Calculated properties

DFT-PBEsol predicts that Gd4NiCr2TiO12 (P-1) has a calculated energy gap of 0.74 eV.
r2SCAN+U predicts that TiNi3O5 (P-1, #2) has a calculated energy gap of 1.94 eV.
r2SCAN+U predicts that Mo5Os3Na3O24 (R3, #146) has a calculated energy gap of 0.00 eV.
DFT-r2SCAN gives Nb5Mg3Ca (C2/m, #12) a calculated energy gap of 0.00 eV.
G0W0 with spin-orbit coupling gives bismuth tetroxide (C2/c, #15) a calculated energy gap of 2.52 eV. In experiments on BiO2 (C2/c), the optical gap is 2.0 eV (monoclinic, powder, UV-Vis diffuse reflectance).
DFT-r2SCAN gives Mn3TaC (Pm-3m, #221) a calculated energy gap of 0.00 eV.
DFT-HSE06 gives AlGaMnTe4 (Pmn21, #31) a calculated energy gap of 1.28 eV.
DFT-HSE06 gives ZrScPS6 (C2/c, #15) a calculated energy gap of 2.31 eV.
DFT-HSE06 gives ScSiTe3 (R-3, #148) a calculated energy gap of 1.39 eV.
rev-vdW-DF2 predicts that TaBiCl8 (Pnma, #62) has a calculated energy gap of 2.27 eV.
DFT-HSE06 predicts that K2TbNb5O15 (P4/mbm) (remark: 4f levels left out) has a calculated energy gap of 3.35 eV.
DFT-HSE06 predicts that 3R-ScAgO2 has a calculated energy gap of 3.51 eV. As measured, it has an optical gap of 3.8 eV (powder, diffuse reflectance).
DFT-HSE06 gives Ag2LiF6 (C2/c, #15) a calculated energy gap of 1.98 eV.
DFT-r2SCAN predicts that rutile titania has a calculated energy gap of 2.22 eV. In the lab, TiO2 (P42/mnm) shows a band gap of 3.0 eV (rutile).
DFT-r2SCAN predicts that PbBi2MgO8 (Imm2) has a calculated energy gap of 0.00 eV.
DFT-r2SCAN predicts that Mg3Ba2O5 (Cmcm, #63) has a calculated energy gap of 2.18 eV.
DFT-HSE06 gives NbRuLi2O6 (R3, #146) a calculated energy gap of 2.46 eV.
r2SCAN+rVV10 gives Zn3O2Te (P1, #1) a calculated energy gap of 0.59 eV.
DFT-r2SCAN predicts that Zr2CuO5 (P-1, #2) has a calculated energy gap of 0.72 eV.
r2SCAN+U+rVV10 gives VSbO4Se (P1, #1) a calculated energy gap of 1.21 eV.
r2SCAN+rVV10 predicts that Zn2AuSbO6 (Cccm) has a calculated energy gap of 1.85 eV.
DFT-HSE06 predicts that Mn4SiSe2 (I4/mmm, #139) has a calculated energy gap of 1.40 eV.
DFT-HSE06 predicts that Ga5As3P2 (C2, #5) has a calculated energy gap of 1.84 eV. In experiments on GaAs0.6P0.4 (alloy, F-43m), the band gap is 1.91 eV (300 K).
r2SCAN+U gives InFeO3 (R3m, #160) a calculated energy gap of 1.97 eV.